Simulation summary

cubic Ti6PdCd (space group Pm-3, no. 200) by DFT (r2SCAN) => EPC constant λ 0.593, mean free path le of conduction electrons at 300 K 2.119 nm
cubic Pd6Ag2B (space group Fm-3m, no. 225) by DFT (r2SCAN) => EPC constant λ 0.091, mean free path le of conduction electrons at 300 K 48.50 nm
Ba2Li3Al (space group Cm), on the lattice of Ba2Zn3Al by DFT (PBEsol) (remark: doubtful) => EPC constant λ 0.370, mean free path le of conduction electrons at 300 K 2.856 nm
orthorhombic WRu2Ag (space group Cmcm, no. 63), at the lattice parameters of WRu2Ir by DFT (PBEsol) => EPC constant λ 0.513, mean free path le of conduction electrons at 300 K 2.855 nm
orthorhombic Nb3MoRu2 (space group Cmmm, no. 65) by DFT (r2SCAN) => EPC constant λ 0.679, mean free path le of conduction electrons at 300 K 6.491 nm
SrAg (space group Pm-3m), on the lattice of SrMg by DFT (PBEsol) => EPC constant λ 0.949, mean free path le of conduction electrons at 300 K 3.006 nm
orthorhombic TaNbCN (space group Imm2, no. 44), at the lattice parameters of TaMoCN by DFT (r2SCAN) => EPC constant λ 0.823, mean free path le of conduction electrons at 300 K 2.953 nm
cubic Au7Cu (space group Fm-3m, no. 225) by DFT (r2SCAN) => EPC constant λ 0.262, mean free path le of conduction electrons at 300 K 22.27 nm
SrZn2AlSi (space group Imm2), on the lattice of CaZn2AlSi by DFT (PBEsol) => EPC constant λ 0.196, mean free path le of conduction electrons at 300 K 20.65 nm
orthorhombic Nb2TaMo (space group Cmm2, no. 35) by DFT (r2SCAN) => EPC constant λ 0.677, mean free path le of conduction electrons at 300 K 4.930 nm
orthorhombic NbTiSi2 (space group Pmn21, no. 31) by DFT (r2SCAN) => EPC constant λ 0.378, mean free path le of conduction electrons at 300 K 6.038 nm
rutile IrO2, -1.2% biaxial strain parallel to (110) by DFT (PBEsol) => EPC constant λ 0.156, mean free path le of conduction electrons at 300 K 16.67 nm
orthorhombic Ru3CuAl4 (space group Pmmm, no. 47) by DFT (r2SCAN) => EPC constant λ 0.135, mean free path le of conduction electrons at 300 K 28.48 nm
orthorhombic RuB2, -0.5% biaxial strain parallel to (010) by DFT (PBEsol) => EPC constant λ 0.383, mean free path le of conduction electrons at 300 K 8.688 nm [experimental value: unstrained RuB2 (Pmmn): electron–phonon coupling constant 0.37 (polycrystal, by McMillan's formula, McMillan formula)]
cubic TiMo7 (space group Im-3m, no. 229) by DFT (PBEsol) => EPC constant λ 0.259, mean free path le of conduction electrons at 300 K 17.02 nm
tetragonal Ru2CuAl3 (space group P4/mmm, no. 123) by DFT (PBEsol) (remark: doubtful) => EPC constant λ 0.201
TaTi2MoCo2 (space group Fmm2) by DFT (r2SCAN) => EPC constant λ 0.702, mean free path le of conduction electrons at 300 K 1.685 nm
orthorhombic AgAl7 (space group Cmmm, no. 65), at the lattice parameters of CuAl7 by DFT (PBEsol) => EPC constant λ 0.378, mean free path le of conduction electrons at 300 K 15.71 nm
cubic La3AlO (space group Pm-3m, no. 221) by DFT (PBEsol) => EPC constant λ 0.293, mean free path le of conduction electrons at 300 K 8.514 nm
orthorhombic CuAsS (space group Pmn21, no. 31), at the lattice parameters of NiAsS by DFT (PBEsol) => EPC constant λ 0.611, mean free path le of conduction electrons at 300 K 5.129 nm
cubic CoSnSi (space group F-43m, no. 216) by DFT (PBEsol) (remark: doubtful: two programs disagree under PBEsol) => EPC constant λ 0.540
Ni3Si (space group Pm-3m) by DFT (r2SCAN) (remark: doubtful) => EPC constant λ 0.124, mean free path le of conduction electrons at 300 K 9.346 nm
LaAu4Pd (space group F-43m) by DFT (r2SCAN) => EPC constant λ 0.858, mean free path le of conduction electrons at 300 K 3.249 nm
orthorhombic ZrTa3Ge2 (space group Fmm2, no. 42) by DFT (r2SCAN) => EPC constant λ 0.448, mean free path le of conduction electrons at 300 K 4.026 nm